Simulation summary

1. ordered W$_{0.25}$Mo$_{0.75}$S$_{0.75}$Se$_{1.25}$ [No. 6]: DD-r2SCANH calculated largest energy gap near the Fermi level 1.201 eV, calculated HOMO-LUMO energy gap ΔE$_{HL}$ 1.201 eV
2. silver indium telluride [No. 115], neutral silver vacancy, 32-atom cell: MGGAC calculated largest energy gap near the Fermi level 1.044 eV, calculated HOMO-LUMO energy gap ΔE$_{HL}$ 0.000 eV [measured: undoped AgInTe2 (I-42d): band gap = 1.04 eV]
3. ordered Ga$_{0.4}$Al$_{0.6}$N [No. 139], magnesium-for-aluminum substitution (site 1 of 2), 1 in 15: TASK calculated largest energy gap near the Fermi level 3.399 eV, calculated HOMO-LUMO energy gap ΔE$_{HL}$ 0.000 eV [measured: Ga0.4Al0.6N (alloy, P63mc): band gap = 5.0 eV (film, 10 K, band-edge photoluminescence peak)]
4. KZrF$_5$ (potassium zirconium fluoride) [No. 71], neutral oxygen interstitial defect, 28-atom cell: HSE06 calculated largest energy gap near the Fermi level 6.494 eV, calculated HOMO-LUMO energy gap ΔE$_{HL}$ 6.494 eV
5. ordered Sn$_{0.2}$Si$_{0.8}$ [No. 119], neutral silicon antisite on the tin site, 30-atom cell: HSE06 calculated largest energy gap near the Fermi level 0.744 eV, calculated HOMO-LUMO energy gap ΔE$_{HL}$ 0.744 eV
6. Sr$_6$ZrO$_8$ (strontium zirconium oxide) [No. 225], sulfur-for-oxygen substitution (6-fold site), 3.12% S: DD-RSH-CAM calculated largest energy gap near the Fermi level 6.342 eV, calculated HOMO-LUMO energy gap ΔE$_{HL}$ 6.342 eV
7. Mg$_2$AgInTe$_4$ (magnesium silver indium telluride) [No. 121], gallium-for-indium substitution, 1 in 4: r²SCAN calculated largest energy gap near the Fermi level 1.651 eV, calculated HOMO-LUMO energy gap ΔE$_{HL}$ 1.651 eV
8. tetragonal perovskite strontium hafnate, sodium-for-hafnium substitution, 25% Na: r²SCAN calculated largest energy gap near the Fermi level 3.324 eV, calculated HOMO-LUMO energy gap ΔE$_{HL}$ 0.000 eV [measured: undoped SrHfO3 (cubic perovskite, Pm-3m): band gap = 6.1 eV]